DFT results

optB88-vdW predicts that orthorhombic Ba2CuSe3 (Immm) has a mean atomic volume of 30.3 Å^3/atom. r²SCAN predicts that monoclinic Zr2TeSe6 (C2/m) has a mean atomic volume of 27.8 Å^3/atom. N12 gives tetragonal SrMg2H6 (P4/mmm) a mean atomic volume of 12.2 Å^3/atom. N12 gives triclinic CuAgCdSnSTe3 (P1) a mean atomic volume of 29.0 Å^3/atom. mBEEF predicts that NiAs-type VS has a mean atomic volume of 13.1 Å^3/atom. In experiments on it, the volume is 14.21 Å³/atom (diffraction). r²SCAN gives tetragonal Hf2GeN4 (I-42d) (+1.2% uniaxial deformation along [001]) a mean atomic volume of 12.8 Å^3/atom. PET-MAD-S 1.6+D3(BJ) (machine-learned potential) predicts that rhombohedral Ga7AlAs7Sb (R3m) has a mean atomic volume of 23.2 Å^3/atom. LDA gives tetragonal IrRh2Ga3 (P4/mmm) a mean atomic volume of 13.3 Å^3/atom. r²SCAN gives SrLaPt2Ga2 (P-3m1) a mean atomic volume of 23.5 Å^3/atom. MS2 gives hexagonal ScAgO2 (P6_3/mmc) a mean atomic volume of 13.8 Å^3/atom. r²SCAN predicts that orthorhombic HfZr3N2 (Amm2) has a mean atomic volume of 15.9 Å^3/atom. PBEsol gives rhombohedral NaLuAs2O6 (R3) a mean atomic volume of 13.2 Å^3/atom. LDA predicts that rhombohedral BaSr2Ca3As6 (R32) has a mean atomic volume of 27.7 Å^3/atom. PBEsol gives MgCd3SeSTe2 (Pm) a mean atomic volume of 29.7 Å^3/atom. r2SCAN+D3(BJ) predicts that chalcopyrite CuBSe2 (I-42d) (+1.5% biaxial strain in the (001) plane) has a mean atomic volume of 16.9 Å^3/atom. SevenNet-0 (machine-learned potential) predicts that monoclinic BeCdSn2SbAs3 (Cm) has a mean atomic volume of 27.4 Å^3/atom.